crystal & space group & system & theory & remark & theoretical band-gap energy [eV] & lab value \\
\hline
CaMgGe2O6 & R3 & - & DD-r²SCANH with spin-orbit coupling & - & 7.09 & - \\
Sr2ThMn2As4 & R-3m & - & r2SCAN & - & 0.20 & - \\
Zr2TiZn & P4/mmm & no spin & r2SCAN & - & 0.00 & - \\
Rb$_2$LiAlF$_6$ & No. 225 & - & HSE06 & - & 9.95 & - \\
Cs$_2$AlH$_5$ & No. 123 & - & B3LYP & - & 3.56 & - \\
TiAl$_2$B$_4$ & No. 71 & - & PBEsol & - & 0.00 & - \\
PtGaO$_2$ & No. 166 & - & r2SCAN & - & 0.00 & - \\
Mg(OH)F & No. 31 & - & HSE06 & - & 7.02 & - \\
Ag2SiAs2 & I-42d & - & r2SCAN & - & 0.35 & - \\
Nb2MoSn & P42/mmc & - & r2SCAN & - & 0.00 & - \\
Y$_2$NiAs$_2$ & No. 194 & - & HSE06 & - & 0.00 & - \\
SrAl$_2$Si$_2$ & No. 164 & - & HSE06 & - & 0.00 & - \\
RbMn2PSe & I4mm & - & HSE06 & - & 1.81 & - \\
Sb2(AsO4)(PO4) & P-1 & - & r2SCAN & - & 4.07 & - \\
ScAlO$_3$ & No. 161 & - & r2SCAN & - & 5.27 & - \\
ramsdellite TiO$_2$ & No. 62 & - & DD-r²SCANH & - & 4.50 & TiO2 (anatase, I41/amd): band gap = 3.25 eV \\
BiO(IO$_3$) & No. 29 & - & HSE06 & - & 3.65 & optical gap = 3.13 eV (orthorhombic, powder, indirect, Tauc plot, UV-vis diffuse reflectance) \\
K$_2$NaInF$_6$ & No. 225 & - & HSE06 & - & 7.80 & - \\
Rb$_2$PdC$_2$ & No. 58 & - & HSE06 & - & 2.51 & Rb2PdC2 (P-3m1): optical gap = 2.77 eV (at the absorption edge's inflection point, at an unstated temperature, by diffuse reflectance, on a powder) \\
BiMgO(BO$_3$) & No. 62 & - & HSE06 & - & 4.42 & - \\
KPHF5 & P4/nmm & - & r2SCAN & - & 8.04 & - \\
NaAg$_2$BiO$_4$ & No. 13 & - & HSE06 & - & 0.94 & - \\
HgPtSeS & No. 8 & - & HSE06 & - & 2.27 & - \\
Ba$_2$SmTaO$_6$ & No. 201 & - & r2SCAN & 4f levels left out & 3.99 & - \\